rhombohedral Ge1 Mg1 N2 in R3̄m, +0.5% uniaxial strain along [11-20] by DFT (PBEsol) => calculated smallest direct gap 2.806 eV; vs expt.: Ge1 Mg1 N2 (Pna21): band gap = 4.28 eV (film, optical transmittance)
tetragonal Ag2 Si1 Te4 Zn1 in I4̄2m by PBE0 => calculated smallest direct gap 1.524 eV
monoclinic In2 N4 Sc1 Y1 in Pm, on the lattice of YIn2GaN4 by M11 => calculated smallest direct gap 7.480 eV
trigonal Be3 S5 Se1 Zn3 in P3m1, +1% biaxial strain in the (0001) plane by HSE06 hybrid DFT => calculated smallest direct gap 3.422 eV
zinc-blende MgTe by GW (G0W0 from HSE06) => calculated smallest direct gap 4.096 eV; vs expt.: band gap = 3.6 eV
rhombohedral Cu1 O1 S1 Y1 in R3̄m by HSE06 hybrid DFT => calculated smallest direct gap 2.927 eV, hole eff. mass (directional harmonic avg.) 0.745 mₑ
hexagonal Cd1 O1 Sr1 Te1 in P6₃mc by vdW-DF2 => calculated smallest direct gap 0.825 eV
wurtzite BP in P63mc by evGW0@PBEsol => calculated smallest direct gap 3.734 eV; vs expt.: BP (F-43m): smallest direct gap = 4.25 eV (film, photo- and electroreflectance)
monoclinic Ag2 Si1 Te3 in P2₁/c by mTASK => calculated smallest direct gap 1.372 eV
orthorhombic Ga1 Mg1 O4 Sc1 in Imma by HISS => calculated smallest direct gap 5.807 eV
Sc2GaN3 in I4/mmm, +2% biaxial strain in the (001) plane by r2SCAN meta-GGA => calculated smallest direct gap 0.938 eV
Ge5SSe2Te2 in I4mm by CAM-B3LYP+SOC => calculated smallest direct gap 2.891 eV